CaMg2N2 (P-3m1) by hybrid DFT (HSE06) → calculated least direct gap 3.30 eV; vs experiment: band gap = 3.25 eV (powder, optical reflectance)
La2O4Sr (Fd-3m, no. 227) by AMSET without the carriers' screening of phonons (r2SCAN's bands fitted to HSE06's, with spin-orbit coupling) → share of polar phonons in the pure crystal's scattering of electrons at 900 K 100 %, ratio of the best axis's peak power factor with electrons at 900 K by AMSET to the worst axis's at that doping 1.0, peak power factor with electrons at 900 K by AMSET along the best axis 4.3 μW/(cm K²), conductivity with 10¹⁹ electrons per cm³ at 900 K by AMSET 7 S/cm, mobility with 10¹⁹ electrons per cm³ at 900 K by AMSET 4 cm²/(V s)